Calculated properties

Calculations on SnGe2O6 (C2/c) with DFT (r2SCAN) yield a volume of 13.3 Å3/atom.
With PW91, we obtain for TiTaAl2 (P4/mmm) (remark: doubtful) a mean Fermi velocity ⟨vF⟩ of 3.956 10⁵ m/s.
Calculations on ordered GeTe0.25Se0.75 (R3m) with DFT (LDA) yield a formation enthalpy of -0.16 eV/atom.
Calculations on ordered Ge0.5Si0.5O2 (I-4) (-3% [100] uniaxial strain) with DFT-PBE yield an E(ε) − E(0) of 2.928 meV per atom and an axial stress under uniaxial loading (tensile positive) of -1.593 GPa.
Calculations on HfGe2Si3N8 (Cm) with HSE06@PBE yield a computed min. direct gap of 2.867 eV.
With DFT-PBE, we obtain for CoPtPdZn (Pmm2) (-1% biaxial strain in the (100) plane) a cell parameter a of 2.809 Å, a b lattice parameter of 3.582 Å, a c-axis lattice parameter of 5.517 Å, a density ρ of 12.74 g/cc, a ⟨dNN⟩ of 2.636 Å and a d_min(Pd–first shell) of 2.655 Å.
Calculations on SrCuNiAs2 (I-4m2) (ε = +3% along [100], all other strain components zero) with DFT-PBEsol yield a density of states at the Fermi energy of 0.393 states/eV per atom, an E(ε) − E(0) of 7.867 meV per atom and an axial stress under uniaxial loading (tensile positive) of 4.619 GPa.
With GW (G0W0 from PBE), we obtain for Janus SnSSe a computed band gap of 1.39 eV. In experiments on SnSSe (alloy, P-3m1), the band gap is 1.59 eV (nanostructure, diffuse reflectance).
With DFT-PBEsol, we obtain for Cs2RbI3 (I4/mmm) a volume of 53.5 Å3/atom.
Calculations on Ga4Sb3Bi (P-4m2) with PET-OMAD-S (machine-learned potential) yield a volume of 29.3 Å3/atom.
With rev-vdW-DF2, we obtain for WSSe (P-6m2) a wavenumber of the lowest-lying optical phonon at the Brillouin zone centre (negative if imaginary) of 18.48 cm^-1.
With DFT (r2SCAN), we obtain for InBP2 (P3m1) (+2% [0001] uniaxial strain) a cell parameter a of 3.629 Å, a c-axis lattice parameter of 6.442 Å, a density ρ of 4.240 g/cc, a ⟨dNN⟩ of 2.147 Å, a d_min(B–first shell) of 1.975 Å and a longest center-to-vertex distance in the B coordination polyhedron of 2.189 Å.
With DFT-PBE, we obtain for MnFe2Pt2Pd7 (Pmm2) a volume of 14.8 Å3/atom.
With GW (G0W0 from PBEsol), we obtain for LiNbO3-type MgSiO3 (under biaxial strain of +2.4% in the (0001) plane) a computed min. direct gap of 7.058 eV. When unstrained MgSiO3 (enstatite, Pbca) is measured, the band gap is 8.8 eV (300 K, normal-incidence specular reflectance).
Calculations on GaP (R-3m) (P = 12 GPa) with HSE06@PBE yield a computed band gap of 1.28 eV. In experiments on GaP (phase not stated) at ambient pressure, the band gap is 2.26 eV (indirect, approximate).
Calculations on Al5N2P2As (Cm) with MACE-MPA-0 (machine-learned potential) (remark: without LO-TO splitting) yield a top zone-centre optical mode of 609 cm^-1.